We ran DFT-PBEsol on neutral interstitial oxygen in sodium strontium gallium fluoride NaSrGaF$_{6}$ (space group No. 149) (27-atom cell, chemical potentials of the pure elements) and found that its formation energy is 2.31 eV. When Ni2AsSe2 (space group P63/mmc) is calculated with r²SCAN+D3(BJ), the lattice constant a is 3.591 Å, the lattice constant c is 14.74 Å, the density is 7.068 g/cm³, the mean distance to the nearest neighbour is 2.373 Å and the mean spacing of the layers is 7.370 Å. We ran DFT-HSE06 on intermetallic IrIn$_{2}$ (space group No. 140) and found that its calculated band gap is 0.00 eV. We ran PET-OMAD-S (machine-learned potential) on a (110)-oriented intermetallic ScPt$_{5}$Zn$_{4}$ surface (space group No. 123) (4.1 Å thin film) and found that its surface energy is 1.56 J/m². We ran MVS on intermetallic SrIr$_{2}$In$_{2}$ (space group No. 139) and found that its density of states within about 0.2 eV of the Fermi level is 0.396 states/eV per atom. We ran DFT-PBEsol on a substitutional silver impurity at the cadmium site in nickel cadmium fluoride NiCdF$_{6}$ (space group No. 148) (1 out of 4) and found that its extinction coefficient at 589 nm is 0.809, its refractive index at 193 nm is 1.006 and its extinction coefficient at 193 nm is 0.407. We ran DFT (LDA) on the (110) surface of Sr3Ca4Zn (space group P4/mmm) (13.7 Å film) (remark: doubtful: it includes the strain energy of another functional's geometry) and found that its surface energy is 0.68 J/m². When a substitutional molybdenum impurity at the palladium site in intermetallic PdIn (space group No. 221) (1 out of 16) is calculated with r²SCAN+SOC, the substitution energy is 2.05 eV. We ran DFT-r2SCAN on a (110) surface slab of intermetallic HfAgCuIn (approx. thickness 14 Å, Au instead of the outermost Ag) and found that its work function is 4.50 eV. When a (010)-oriented intermetallic Sr$_{2}$CaAu surface (space group No. 62) (5.2 Å thin film) is calculated with PET-OMAD-S (machine-learned potential), the surface energy is 0.35 J/m². We ran PBEsol+DMFT on the strontium vanadium oxide SrV$_{3}$O$_{7}$ (space group No. 59) and found that its largest lasting moment of a d shell in the paramagnet is 1.019 μB and its largest instantaneous moment of a d shell is 1.603 μB. When intermetallic Pt$_{3}$Au (space group No. 47) is calculated with AM05, the calculated band gap is 0.00 eV. We ran DFT-PBEsol on Cd substituting for In (site 1 of 2) in Zr5AgIn4 (space group P4/mmm) (1 in 16) and found that its substitution energy is 0.38 eV. We ran DFT-PBEsol on the barium gold germanide BaAuGe$_{2}$ (space group No. 63) and found that its density of states within about 0.2 eV of the Fermi level is 0.402 states/eV per atom. When a substitutional tungsten impurity at the molybdenum site in molybdenum aluminum carbide Mo$_{3}$Al$_{2}$C (space group No. 213) (1 out of 12) is calculated with DFT-PBEsol, the density of states within about 0.4 eV of the Fermi level is 0.657 states/eV per atom. When a neutral vacant oxygen site (site 1 of 2) in magnesium vanadium hafnium oxide MgV$_{2}$HfO$_{6}$ (space group No. 146) (40-atom cell, chemical potentials of the pure elements) is calculated with DFT-HSE06 (remark: doubtful: it includes the strain energy of another functional's geometry), the formation energy is 6.40 eV. When BaSr2Cu (space group R-3m) is calculated with MS1, the density of states within about 0.2 eV of the Fermi level is 1.081 states/eV per atom and the mean Fermi velocity is 2.545 10⁵ m/s. We ran DFT-PBEsol on Bi substituting for Te (next to 2 Pb and 4 Sn) in PbSnSTe (space group P1) (1 in 8) and found that its lattice constant a is 4.260 Å, its lattice constant b is 7.382 Å, its lattice constant c is 7.580 Å, its mean distance from the doped site to its 6 nearest neighbours is 3.120 Å and its change in volume per atom is -0.384 %. We ran vdW-DF3-opt2 on the (100) surface of KAuBr3 (space group C2/m) (21.5 Å film) and found that its electron affinity is 5.12 eV. When a (100)-oriented intermetallic La$_{2}$Pd$_{2}$Sn surface (space group No. 127) (11.7 Å thin film) is calculated with r²SCAN+SOC (remark: doubtful: it includes the strain energy of another functional's geometry), the surface energy is 1.18 J/m². When the (010) surface of TiNb2Mo3 (space group Cmm2) (6.8 Å film) is calculated with r²SCAN+D3(BJ)-ATM, the work function is 4.68 eV. We ran DFT-PBEsol on the (100) surface plane of strontium zinc antimonide Sr$_{2}$ZnSb$_{2}$ (space group No. 36) (6.9 Å thin film) and found that its ionization energy is 3.83 eV. When a (110)-oriented intermetallic ScRuNiZn surface (space group No. 216) (8.6 Å thin film) is calculated with BLYP, the density of states within about 0.2 eV of the Fermi level is 0.731 states/eV per atom. We ran DFT-r2SCAN on a (010)-oriented intermetallic Zr$_{6}$IrCu$_{5}$ surface (space group No. 65) (20.4 Å thin film) (remark: doubtful: the cells may differ in a second way, such as a distortion that only some of them made, so their differences needn't come from the stated change) and found that its surface energy is 1.72 J/m². When a neutral cadmium-on-magnesium antisite defect in Mg$_{2}$Cd$_{2}$S$_{3}$Te (space group No. 65) (32-atom cell, chemical potentials of the pure elements) is calculated with DFT-PBEsol, the formation energy is 1.62 eV. We ran DFT-r2SCAN on Ba2MnSi3 (space group Fmmm) and found that its density is 4.298 g/cm³, its mean distance to the nearest neighbour is 2.788 Å, its lattice constant a is 8.512 Å, its lattice constant b is 10.18 Å, its lattice constant c is 14.77 Å and its mean distance from Mn to its 3 nearest neighbours is 2.503 Å. When the magnesium scandium nitride MgSc$_{5}$N$_{6}$ (space group No. 12) is calculated with PET-OMAD-S (machine-learned potential), the lowest optical phonon at the zone centre (negative if imaginary) is 192.8 cm⁻¹. When the (001) surface plane of plutonium silicide PuSi (space group No. 62) (8.4 Å thin film) is calculated with GAM, the density of states within about 0.2 eV of the Fermi level is 2.917 states/eV per atom, the spin polarisation near the Fermi level is 87.72 % and the largest spin moment on one atom is 5.728 μB. When a (11-20)-oriented ordered Hg$_{0.6}$Zn$_{0.4}$Te surface (space group No. 160) (9.0 Å thin film) is calculated with DFT-r2SCAN, the electron affinity is 3.98 eV. When the (100) surface plane of lanthanum tin selenide La$_{4}$SnSe$_{3}$ (space group No. 139) (6.1 Å thin film) is calculated with HISS, the calculated band gap is 0.00 eV. We ran r²SCAN+D3(BJ) on the (001) surface plane of barium iridium arsenide BaIrAs$_{2}$ (space group No. 63) (4.5 Å thin film) and found that its work function is 2.85 eV. In experiments on KO (Cmce), the volume is 19.10 Å³/atom (diffraction). When the potassium oxide KO (space group No. 64) is calculated with DFT-r2SCAN, the volume is 18.8 Å³ per atom.